Simulation summary

formula & space group & system & theory & remark & result & expt. \\
\hline
Pb2SSe & P4/mmm & (110) surface, 6.0 Å film & HSEsol & - & ionization energy 4.76 eV & - \\
(11$\bar{2}$0)-oriented 2H-gallium phosphide surface & - & 7.7 Å slab & DFT (LDA) & - & ionization energy 5.68 eV & GaP (F-43m): ionisation energy = 6.01 eV \\
(010)-oriented Ni$_2$GeSi surface & #11 & 6.8 Å slab & PW91 & - & work function 4.43 eV & - \\
BiSbSeTe$_2$ & #6 & - & PBE+D3(BJ) & - & lattice constant a 7.334 Å; lattice constant b 4.242 Å; lattice constant c 10.21 Å; density 7.131 g/cm³; mean distance to the nearest neighbour 2.964 Å; β of the conventional cell 102.9 ° & - \\
BaSrSi$_{12}$ & #38 & - & DFT (LDA) & - & formation energy -0.16 eV/atom & - \\
(100)-oriented Be$_3$Ni surface & #139 & 9.4 Å slab & DFT-PBE & doubtful: it includes the strain energy of another functional's geometry & surface energy 2.33 J/m2 & - \\
PbSnSSe & #160 & - & DFT-PBEsol & - & lowest optical phonon at the zone centre (negative if imaginary) 43.10 cm⁻¹ & - \\
SnGeSi$_4$ & #8 & substitutional indium impurity at the silicon site (In$_\text{Si}$) (site 3 of 8), 1/24 substitution & SCAN & doubtful & density of states within about 0.4 eV of the Fermi level 0.100 states/eV per atom & - \\
TaNbC2 & P4/mmm & (110) surface, 8.9 Å film & optB86b-vdW & doubtful: it includes the strain energy of another functional's geometry & surface energy 1.91 J/m2 & - \\
lanthanum monoselenide (LaSe) & - & slab model of the (001) surface, ~9 Å thick, outermost La replaced by Lu & WC & - & density of states within about 0.2 eV of the Fermi level 0.446 states/eV per atom & - \\
MgZnO2 & P3m1 & - & HSE03 & - & calculated widest gap near the Fermi level 3.081 eV; calculated gap between filled and empty levels 3.081 eV & MgZnO2 (alloy, P63mc): band gap = 4.5 eV (film) \\
pyrargyrite silver thioantimonite & - & - & PBE+D3 & - & calculated widest gap near the Fermi level 0.477 eV; calculated gap between filled and empty levels 0.477 eV & band gap = 1.8 eV (pyrargyrite) \\
Mg$_2$Cd$_2$STe$_3$ & #25 & - & HSE06@PBE & - & calculated widest gap near the Fermi level 1.861 eV; calculated gap between filled and empty levels 1.861 eV & - \\
WMo$_3$S$_6$Se$_2$ & #156 & - & HSE06@PBE & - & calculated widest gap near the Fermi level 0.841 eV; calculated gap between filled and empty levels 0.841 eV & - \\
α-tantalum hemicarbide & #164 & neutral carbon vacancy defect (Vac$_\text{C}$), supercell of 27 atoms, under carbon-rich conditions & DFT-PBEsol & - & formation energy 3.10 eV & - \\
VSnS$_4$ & #12 & two-dimensional structure, 2-layer slab & r2SCAN+rVV10 & - & electron affinity 6.34 eV & - \\
GaPb2Sn2 & P2/c & (100) surface, 18.3 Å film & DFT-PBEsol & - & density of states within about 0.2 eV of the Fermi level 0.415 states/eV per atom & - \\
(001)-oriented B1 lithium chloride surface & - & 12.9 Å slab & PBE+D3 & - & ionization energy 6.94 eV & - \\
(110)-oriented MgHfN$_2$ surface & #122 & 8.6 Å slab & DFT-PBE & - & electron affinity 2.67 eV & - \\
Sb$_6$SSe$_4$Te$_4$ & - & two-dimensional structure & PBEsol+D3 & - & calculated widest gap near the Fermi level 0.624 eV; calculated gap between filled and empty levels 0.624 eV & - \\
Nb2AsP & Cm & - & DFT-r2SCAN & - & density of states within about 0.4 eV of the Fermi level 0.259 states/eV per atom & - \\
rock-salt lead selenide & - & neutral selenium vacancy defect (Vac$_\text{Se}$), supercell size: 32 atoms & WC & doubtful: the moment doesn't fit the electron count, so bands are partly filled on this k-mesh & calculated gap between filled and empty levels 0.000 eV & - \\
rutile-type chromium dioxide & - & - & DFT-PBE & - & density of states within about 0.2 eV of the Fermi level 0.218 states/eV per atom; spin polarisation near the Fermi level 100 %; largest spin moment on one atom 2.051 μB & - \\
chromium phosphide (CrP) & #194 & (11$\bar{2}$0) facet, 4.5 Å slab & DFT-PBE & doubtful & density of states within about 0.2 eV of the Fermi level 1.158 states/eV per atom & - \\
Si2GeSn & P3m1 & (11-20) surface, 8.2 Å film, hydrogen-capped & DFT-PBE & - & ionization energy 4.76 eV & - \\
diamond-cubic Ge & Fd-3m & neutral Ge vacancy, 32-atom cell, from the pure elements & DFT-PBE & doubtful: it includes the strain energy of another functional's geometry & formation energy 2.07 eV & Ge (diamond cubic, Fd-3m): vacancy formation energy = 2 eV (approximate, charged vacancies, quenching) \\
barium iodide (BaI$_2$) & #157 & neutral barium vacancy defect (Vac$_\text{Ba}$) (site 2 of 2), supercell size: 27 atoms & DFT-PBE & - & mean outward shift of the defect site's first shell of neighbours 0.170 Å; largest shift of a host atom 0.555 Å & - \\
LaYAl$_2$O$_6$ & #155 & neutral oxygen vacancy defect (Vac$_\text{O}$) (6-fold site), supercell size: 40 atoms & DFT-PBEsol & - & mean outward shift of the defect site's first shell of neighbours -0.009 Å; largest shift of a host atom 0.256 Å & - \\
boron nitride (BN) & #187 & two-dimensional structure, 4-layer slab & optB88-vdW & doubtful & ionization energy 6.05 eV & - \\
CoNi$_3$Si$_8$ & #221 & - & DFT-PBEsol & - & density of states within about 0.4 eV of the Fermi level 0.207 states/eV per atom & - \\
ilmenite potassium metaantimonate & - & - & DFT-PBE & - & lattice constant a 5.476 Å; lattice constant c 18.60 Å; density 4.307 g/cm³; mean distance to the nearest neighbour 2.146 Å; shortest distance between two atoms 2.028 Å & a = 5.361, c = 18.211 Å (diffraction) \\
AlBNP & #156 & neutral hydrogen interstitial (H$_\text{i}$), supercell size: 36 atoms & DFT-HSE06 & - & calculated gap between filled and empty levels 0.000 eV & - \\